{"formula": "V₄C₃Si", "sg": "P6₃/mmc", "xc": "r2SCAN", "volume [Å³ per atom]": 10.1}
{"formula": "Pb₂SO₅", "sg": "C2/m", "xc": "r2SCAN", "volume [Å³ per atom]": 15.7, "measured": "volume 15.61 Å³/atom (diffraction)"}
{"formula": "LuYOsMg", "sg": "F-43m", "case": "+1.6% uniaxial strain along [110]", "xc": "r2SCAN", "volume [Å³ per atom]": 21.4}
{"formula": "Ni₂ZnSi", "sg": "Fm-3m", "xc": "PET-OMat-S (machine-learned potential)", "volume [Å³ per atom]": 11.5}